DFT results

| formula | space group | system | theory | remark | result | experiment |
|---|---|---|---|---|---|---|
| alpha-WSnO<sub>4</sub> | - | -2.4% (010) biaxial strain | r2SCAN meta-GGA | - | theoretical electronic band gap 0.75 eV | unstrained WSnO4 (α (orthorhombic), Pnna): band gap 1.7 eV (indirect, approximate) |
| tetragonal CsGaF<sub>4</sub> | I-4m2 | - | PET-MAD-S 1.6 (machine-learned potential) | - | polycrystalline shear modulus in the Voigt-Reuss-Hill approximation 8.38 GPa; polycrystalline Young's modulus (Hill) 21.99 GPa; elastic constant C<sub>11</sub> 36.10 GPa; elastic constant C<sub>12</sub> 10.04 GPa; elastic constant C<sub>13</sub> 14.95 GPa; elastic constant C<sub>33</sub> 25.03 GPa | - |
| cubic PbNi<sub>3</sub>Sn<sub>4</sub>O<sub>12</sub> | Im-3 | - | r2SCAN meta-GGA | - | total magnetic moment per atom 0.30 Bohr magnetons per atom | - |
| hexagonal HfZr | P-6m2 | - | DFT (PBE) | - | atomic volume 22.9 A^3/atom | - |
| tetragonal TiRuSi<sub>2</sub> | P4/mmm | - | DFT-LDA | - | atomic volume 13.1 A^3/atom | - |
| half-Heusler HfNiSi | - | ε<sub>biax</sub> = -2.25% in the (001) plane, all other strains zero | GW (G₀W₀@PBE) | - | theoretical minimum direct band gap 1.879 eV | - |
| monoclinic H<sub>3</sub>ScO<sub>3</sub> | P2<sub>1</sub>/c | - | PET-OMat-S+D3(BJ) (machine-learned potential) | - | atomic volume 8.9 A^3/atom | - |
| ScFeS3 | Pm-3m | - | AM05 | doubtful: it includes the strain energy of another functional's geometry | enthalpy of formation -0.42 eV atom⁻¹ | - |
| HfSeTe | - | nanosheet, biaxially strained in plane by +1% | DFT (PBEsol) | - | electron work function 4.79 eV | - |
| orthorhombic Sr<sub>2</sub>HfZrO<sub>6</sub> | Pmna | - | SevenNet-l3i5 (machine-learned potential) | - | atomic volume 14.2 A^3/atom | - |
| GeSn5N8 | Pm | - | r2SCAN meta-GGA | - | enthalpy of formation 0.18 eV atom⁻¹ | - |
| karrooite (MgTi<sub>2</sub>O<sub>5</sub>) | Cmcm | ε<sub>biax</sub> = +2% in the (100) plane, all other strains zero | GFN1-xTB (tight binding) | doubtful | electron effective mass m* 2.34 m0 | - |
| trigonal ZnGeN<sub>2</sub> | P3m1 | - | DFT (PBE) | - | theoretical electronic band gap 0.00 eV | ZnGeN2 (orthorhombic, Pna21): band gap 3.3 eV (direct) |
| tetragonal PbZrO<sub>3</sub> | P4mm | - | DFT-LDA | doubtful: it includes the strain energy of another functional's geometry | total-energy difference E − E_Pm-3m -40.75 meV atom⁻¹ | - |
| trigonal Ga<sub>4</sub>TeSe<sub>3</sub> | P3m1 | uniaxial strain ∥ [1-100]: +1.5% | HSE06@PBE | - | theoretical minimum direct band gap 0.938 eV | - |
| tetragonal Th<sub>2</sub>BiN<sub>2</sub> | I4/mmm | - | PET-OMat-S (machine-learned potential) | without LO-TO splitting | top zone-centre optical mode 538 1/cm | - |
| trigonal CdMgSSe | P3m1 | +0.5% (11-20) biaxial strain | DFT (PBE) | - | reciprocal of the direction-averaged inverse hole effective mass 0.429 m0; ΔE vs. the undeformed cell 0.221 meV atom⁻¹; average in-plane stress (tensile positive) 0.363 GPa | - |
| rhombohedral SrAg<sub>4</sub>PSb | R3m | - | DFT (PBEsol) | - | enthalpy of formation -0.29 eV atom⁻¹ | - |
| monoclinic HfRuTi<sub>2</sub>O<sub>8</sub> | P2 | - | DFT (PBE) | - | atomic volume 12.4 A^3/atom | - |
| high quartz (SiO<sub>2</sub>) | - | uniaxial strain ∥ [1-100]: -3.6% | HSE06@PBE | - | theoretical minimum direct band gap 7.542 eV | unstrained SiO2 (P42/mnm): optical gap 8.75 eV (single crystal, 290 K, optical absorption threshold) |
| monoclinic Co<sub>3</sub>Ni<sub>5</sub>Si<sub>3</sub>Ge | Pm | - | TPSS | - | electronic DOS in a window of about ±0.4 eV centered on the Fermi energy 0.621 states/eV per atom | - |
| orthorhombic Na<sub>2</sub>TaNbO<sub>6</sub> | Pmm2 | - | DFT (PBEsol) | - | enthalpy of formation -2.65 eV atom⁻¹ | - |
| orthorhombic Pb<sub>3</sub>Cd<sub>3</sub>STe<sub>5</sub> | Pmmm | - | MACE-MPA-0 (machine-learned potential) | - | atomic volume 31.3 A^3/atom | - |
| monoclinic InAl<sub>2</sub>AsP<sub>2</sub> | Cm | - | PET-MAD-S 1.6 (machine-learned potential) | - | atomic volume 22.9 A^3/atom | - |
| tetragonal Ba<sub>2</sub>ZrTiO<sub>6</sub> | P4/mmm | ε<sub>biax</sub> = +2% in the (110) plane, all other strains zero | DFT (PBEsol) | - | ΔE vs. the undeformed cell 12.42 meV atom⁻¹; average in-plane stress (tensile positive) 7.344 GPa | - |
| MoSeS | - | nanosheet | DFT (PBEsol) | doubtful | CBM depth below vacuum 3.63 eV | - |
| B2 NiMn | Pm-3m | - | WC | - | atomic volume 11.9 A^3/atom | volume 13.23 Å³/atom (diffraction) |
| trigonal CdZnSeTe | P3m1 | uniaxial strain ∥ [11-20]: +0.8% | HSE06@PBE | - | theoretical minimum direct band gap 1.534 eV | - |
| As | - | sheet, +2% biaxial strain in its plane | DFT-LDA | - | nearest-neighbor distance averaged over all atoms 2.446 Å; thickness t measured between outermost atomic centres 2.390 Å; shortest As–neighbor distance in the first coordination shell 2.446 Å; longest center-to-vertex distance in the As coordination polyhedron 2.517 Å | - |
| C | - | sheet, -0.5% uniaxial strain in its plane, at right angles to a shortest lattice vector | DFT (PBE) | - | electron work function 4.24 eV | - |
| tetragonal CrFeNiCu | P4mm | - | DFT-LDA | - | electronic DOS in a window of about ±0.2 eV centered on the Fermi energy 1.036 states/eV per atom; Fermi velocity averaged over the Fermi surface 2.523 10⁵ m/s; spin polarisation in the vicinity of the Fermi level -24.49 %; max. atomic spin moment m<sub>s</sub> 2.137 μ_B | - |
| NiAs-type TiSb | - | at the lattice parameters of PtSb | DFT (PBE) | - | nearest-neighbor distance averaged over all atoms 2.788 Å; ⟨d<sub>NN</sub>⟩ (Ti site, 8-fold coordination) 2.796 Å | - |